Calculated properties

We ran PET-OMAD-S (machine-learned potential) on GaAl₂Sb₃ (space group P3m1) (uniaxial [0001] strain of +2.4%) and found that its energy relative to the unstrained structure is 4.484 meV atom⁻¹ and its tension-positive uniaxial stress is 2.082 GPa.
When Mo₄S₃Se₄Te (space group Cm) is calculated with PET-MAD-S 1.6+D3(BJ) (machine-learned potential) (remark: without LO-TO splitting), the highest-frequency Γ mode without LO–TO splitting is 420 cm-1.
When NaLaRu2O6 (space group I-42m) (+1.6% biaxial strain in the (001) plane, other dimensions held) is calculated with PBE (remark: doubtful), the mean density of states in a window of roughly ±0.2 eV centred on E_F is 0.431 states/eV per atom and the spin polarization around the Fermi energy is -57.62 %.
When a two-dimensional crystal of FeTe is calculated with PBE, the average nearest-neighbor distance ⟨d_NN⟩ is 2.568 Å, the thickness t measured between outermost atomic centres is 3.673 Å, the a-axis length is 3.617 Å and the mean distance between the tellurium site and the 4 closest atoms is 2.577 Å.
We ran WC on InBN₂ (space group P3m1) and found that its CBM effective mass is 0.18 m_0.
We ran PBE on Mo₃InTe₃ (space group P6₃/m) (uniaxial [112̄0] strain of +2%) (remark: without LO-TO splitting) and found that its highest-frequency Γ mode without LO–TO splitting is 268 cm-1.
Experimentally, BPO4 (I-4) has a volume of 10.38 Å³/atom (diffraction). We ran PBEsol on cristobalite-type BPO₄ and found that its volume per atom is 10.7 Å^3/atom.
When LaAl₃C₃ (space group P6₃/mmc) (P = 9 GPa) is calculated with PBEsol, the relative volume change is -5.342 %.
We ran SevenNet-l3i5 (machine-learned potential) on Pb2SrIrO6 (space group Fm-3m) and found that its volume per atom is 15.5 Å^3/atom.
When Sn4C9Si3 (space group P3m1) (at 2 GPa) is calculated with rVV10, the volume per atom is 13.0 Å^3/atom.
When matlockite-type BaFI (space group P4/nmm) (-0.8% uniaxial strain along [100]) is calculated with PBEsol+D3(BJ) (remark: doubtful), the hole effective mass (harmonic mean over directions) is 0.857 m_0.
We ran PET-OMAD-S (machine-learned potential) on ordered In₀.₅Ga₀.₅Se (space group P4/mmm) (remark: without LO-TO splitting) and found that its highest-frequency Γ mode without LO–TO splitting is 155 cm-1.
We ran SevenNet-0 (machine-learned potential) on SnSi₂ (space group P6/mmm) (remark: doubtful: it relaxed to a cell whose proportions differ from the given one's by over 8%) and found that its E − E(I41/amd) is 33.63 meV atom⁻¹.
When InBSb₂ (space group P3m1) is calculated with r2SCAN, the mean density of states in a window of roughly ±0.2 eV centred on E_F is 0.198 states/eV per atom and the mean Fermi velocity ⟨v_F⟩ is 4.423 10⁵ m/s.
We ran PBE on InGaAlSb₃ (space group P3m1) and found that its lowest zone-centre optic mode frequency (negative when imaginary) is 35.39 cm-1.
We ran r2SCAN on a sheet of HfSSe (-0.5% biaxial strain in its plane) and found that its calculated minimum direct energy gap is 1.954 eV.
We ran HSE06@PBE on LaBiAl₂O₆ (space group P4₂/mcm) (under biaxial strain of -3% in the (001) plane) and found that its calculated minimum direct energy gap is 4.207 eV.
When ZnSiTe₃ (space group R3c) is calculated with PBE, the volume per atom is 27.0 Å^3/atom.
When a sheet of GaS (+3% biaxial strain in its plane) is calculated with HSE06@PBE, the E_vac − E_CBM is 3.84 eV.
When NbCr₂Si₆ (space group C222) (under biaxial strain of +2% in the (001) plane) is calculated with LDA, the mean density of states in a window of roughly ±0.2 eV centred on E_F is 0.430 states/eV per atom.
When ordered Sn₀.₅Si₀.₅O₂ (space group P2₁/c) (uniaxial [100] strain of +2%) is calculated with PBEsol, the CBM effective mass is 0.28 m_0.
We ran r2SCAN on ordered Na₀.₅Li₀.₅H (space group P4/mmm) (under biaxial strain of +2% in the (001) plane) and found that its CBM effective mass is 0.47 m_0.
When Ba₂OCl₂ (space group Cmmm) is calculated with SevenNet-0+D3(BJ) (machine-learned potential), the volume per atom is 27.8 Å^3/atom.
We ran PBE+D3(BJ) on BiI3 (space group P-31m) (remark: without LO-TO splitting) and found that its highest-frequency Γ mode without LO–TO splitting is 137 cm-1.
When ZrSe₂ (space group P4₂/nmc) is calculated with PBEsol, the volume per atom is 23.3 Å^3/atom.
We ran r2SCAN+D3(BJ) on Hf₂S₂SeTe (space group Cm) ([010]–[100] shear strain: +0.75%) (remark: doubtful: the cell may not be fully relaxed) and found that its mean density of states in a window of roughly ±0.4 eV centred on E_F is 0.151 states/eV per atom, its energy relative to the unstrained structure is 0.001 meV atom⁻¹ and its shear stress component is 0.097 GPa.
We ran PBEsol on a two-dimensional crystal of MoS₂ (in-plane strain: +1.5%, biaxial) and found that its calculated bandgap energy is 1.51 eV.
When CaF2-type CoSi₂ (under biaxial strain of -0.75% in the (111) plane) is calculated with PET-OMAD-S (machine-learned potential), the lowest zone-centre optic mode frequency (negative when imaginary) is 333.3 cm-1.
When unstrained HfO2 (phase not stated) is measured, the band gap is 5.8 eV. We ran revPBE on HfO₂ (space group P4₂/nmc) (under biaxial strain of -3.6% in the (100) plane) and found that its calculated bandgap energy is 4.39 eV.
When NaSbSe2 (Fm-3m) is measured, the band gap is 1.3 eV (298 K, approximate). When NaSbSe₂ (space group R3̄m) is calculated with GLLB-SC, the calculated minimum direct energy gap is 1.663 eV.
Experimentally, unstrained InI (Cmcm) has a volume of 37.35 Å³/atom (diffraction). When InI (space group Cmcm) (+1.6% uniaxial strain along [010]) is calculated with PET-OMat-S+D3(BJ) (machine-learned potential), the volume per atom is 36.1 Å^3/atom.
We ran PET-OMAD-S (machine-learned potential) on TiHfSiGe (space group Pmm2) and found that its volume per atom is 16.3 Å^3/atom.